First-principles data

Task: estimate the PBE result for Sr2HfSnO6 in #87 (uniaxial strain ε = -1% along [110]).
Answer: energy relative to the unstrained cell 1.140 meV/atom and uniaxial stress, positive in tension -2.356 GPa

Q: What does PBE give for PbCdTe2 in #156?
A: The lowest optical phonon at the zone centre (negative if imaginary) is 13.70 cm⁻¹.

Task: estimate the PBEsol result for CoNi4Cu5 in #187 (biaxially strained by -1.5% in the (0001) plane).
Answer: net moment 0.2 μB per atom

Task: estimate the PBE result for ordered AlTa0.5Nb0.5O4 in #8.
Answer: hole mass (harmonic mean over directions) 2.946 m_e

Task: estimate the PBE+U result for LaNiGe2O7 in #67.
Answer: net moment 0.3 μB per atom

Q: What does PBE give for CrFeCu4Ge2 in #166 (remark: doubtful: it includes the strain energy of another functional's geometry)?
A: The energy of formation is 0.2 eV per atom.

Q: What does PBEsol give for Cd4TeS3 in P-43m (+2.4% uniaxial strain along [111]) (remark: without LO-TO splitting)?
A: The top optical phonon is 264 cm⁻¹.

Task: estimate the PBE result for Ru4Sn3Si in R3 (remark: without LO-TO splitting).
Answer: top optical phonon 344 cm⁻¹

Task: estimate the LDA (VWN) result for Co in Fm-3m.
Answer: density of states within about 0.2 eV of the Fermi level 1.207 states/eV per atom, mean Fermi velocity 3.593 10⁵ m/s, spin polarisation near the Fermi level -73.55 % and largest spin moment on one atom 1.657 μB
In experiments on Co (cubic close-packed (fcc), nanocrystalline, Fm-3m), the ordered moment is 1.8 μB (film, 21.6 nm, for Co, 300 K, SQUID magnetometry).

Q: What does PBE give for Fe in #139?
A: The volume is 11 Å³ per atom.
When Fe (Im-3m) is measured, the volume is 11.77 Å³/atom (300 K, diffraction).

Q: What does PBE give for zinc-blende AlN (+1.6% (001) biaxial strain, out-of-plane dimension fixed)?
A: The theoretical smallest direct gap is 3.671 eV.
In the lab, AlN (F-43m) shows a smallest direct gap of 5.93 eV (film, spectroscopic ellipsometry).

Task: estimate the PBE result for Ba2TiSnO6 in P4/mmm (+2.4% uniaxial strain along [001]).
Answer: lattice constant a 4.085 Å, lattice constant c 8.378 Å, density 6.380 g/cm³, mean distance to the nearest neighbour 2.201 Å, shortest distance from O to its first shell of neighbours 2.013 Å and longest distance from O to its first shell of neighbours 2.176 Å

Task: estimate the LDA result for α-Mg (remark: doubtful).
Answer: mean Fermi velocity 9.513 10⁵ m/s

Task: estimate the PBEsol result for Rb6ClBr5 in #12 (biaxially strained by +1% in the (100) plane) (remark: doubtful).
Answer: hole mass (harmonic mean over directions) 1.111 m_e

Task: estimate the PBEsol result for SnHfO4 in #65.
Answer: shear modulus (Hill average) 89.58 GPa and Young's modulus (Hill average) 234.0 GPa

Task: estimate the SevenNet-0 (machine-learned potential) result for TiNbCu2 in #99.
Answer: bulk modulus 164 GPa

Task: estimate the LAK result for NaYbS2 in #166 (+2% strain along the [0001] axis, no transverse cell relaxation) (remark: 4f levels left out).
Answer: theoretical smallest direct gap 3.950 eV

Task: estimate the LDA result for 4H-SiC (+2.4% strain along the [1-100] axis, no transverse cell relaxation).
Answer: theoretical smallest direct gap 3.314 eV
Experimentally, unstrained SiC (cubic, F-43m) has a smallest direct gap of 6.0 eV (300 K).

Q: What does SevenNet-0 (machine-learned potential) give for Au?
A: The bulk modulus is 135 GPa.
In experiments on Au (Fm-3m), the bulk modulus is 173 GPa (fcc).

Q: What does PBEsol give for TiSiC2 in R3m (+1.6% uniaxial strain along [0001], other dimensions held)?
A: The hole mass (harmonic mean over directions) is 1.422 m_e, the energy relative to the unstrained cell is 3.367 meV/atom and the uniaxial stress, positive in tension is 5.775 GPa.

Q: What does SCAN give for CuAu-ordered Ga2SbAs in P-4m2 (+0.8% biaxial strain in the (110) plane)?
A: The volume is 26 Å³ per atom.

Task: estimate the PW91 result for PtPd2NiSi4 in P4mm (-2.4% biaxial strain in the (001) plane) (remark: doubtful: the k-mesh, or the interpolation on it, may be too coarse).
Answer: density of states within about 0.2 eV of the Fermi level 0.279 states/eV per atom

Q: What does PET-MAD-S 1.6 (machine-learned potential) give for CdI2-type RhTe2 (biaxially strained by +2.4% in the (0001) plane)?
A: The volume is 25 Å³ per atom.
Experimentally, unstrained RhTe2 (Pa-3) has a volume of 22.27 Å³/atom (diffraction).

Q: What does SevenNet-0 (machine-learned potential) give for ordered Na0.5Li0.5NbO3 in #146?
A: The volume is 12 Å³ per atom.

Task: estimate the PBEsol result for BaSrHfTiO6 in P4/nmm (-2.25% biaxial strain in the (001) plane, other dimensions held).
Answer: theoretical band gap 1.9 eV

Q: What does optB88-vdW give for NaCl-type CdS?
A: The energy of formation is -0.7 eV per atom.
Experiment gives CdS (α (hexagonal), P63mc) a formation enthalpy of -162 kJ/mol, or -0.84 eV/atom (298 K).

Task: estimate the rev-vdW-DF2 result for Ge2BiSb3Te8 in #6 (biaxially strained by -0.75% in the (001) plane).
Answer: energy relative to the unstrained cell 0.779 meV/atom and mean in-plane stress, positive in tension -0.529 GPa

Q: What does PBE+U give for LaCr4Cu3O12 in #71?
A: The largest spin moment on one atom is 2.830 μB.
When LaCr4Cu3O12 (Im-3) is measured, the ordered moment is 1.6 μB (for Cr, 5 K, neutron powder diffraction).

Task: estimate the PBEsol result for Pb2BeSn2Te5 in P4mm (remark: doubtful).
Answer: density of states within about 0.2 eV of the Fermi level 0.293 states/eV per atom

Q: What does PBEsol give for a sheet of SnGeO4 (-0.8% uniaxial strain along a shortest lattice vector)?
A: The ionization potential is 8.5 eV.

Q: What does PET-OMat-S (machine-learned potential) give for NbSiC2 in #156?
A: The bulk modulus is 185 GPa.

Q: What does PET-OMat-S (machine-learned potential) give for Ru3Mo2NiCu2 in C222?
A: The lowest optical phonon at the zone centre (negative if imaginary) is 26.12 cm⁻¹.